Computed values

wurtzite GaN with Mg on 8.33% of the cation sites and Ti on 8.33% of the cation sites, (0001) film at +2% biaxial strain, one quasi-random Ga40Mg4Ti4N48 cell
functional: LDA
remark: not checked against measurements
lattice parameter a: 3.243 Å
lattice constant c: 5.071 Å

magnesium-doped ZnO, hexagonal BN-like polymorph with planarity enforced, 50% cation-site doping, film constrained in plane to the (0001) net of the wurtzite phase, equibiaxial strain 0%, alloy modeled by one Zn24Mg24O48 SQS
functional: LDA
remark: not checked against measurements
lattice parameter a: 3.215 Å
lattice constant c: 4.553 Å

ZrO2 (polar orthorhombic Pca2₁) doped with Dy on 12.5% of the cation sublattice and charge-balanced by vacancies on 3.12% of O sites, fully relaxed, single Zr28Dy4O62 SQS
functional: LDA
remark: not checked against measurements; a more distorted form of the stress-free polar phase is lower
lattice parameter a: 5.224 Å
unit-cell parameter b: 5.058 Å
lattice constant c: 5.104 Å

Li2PtGa in F-43m, #216
functional: RPBE
lattice parameter a: 6.1318 Å
lab value: a = 6.069 Å (diffraction)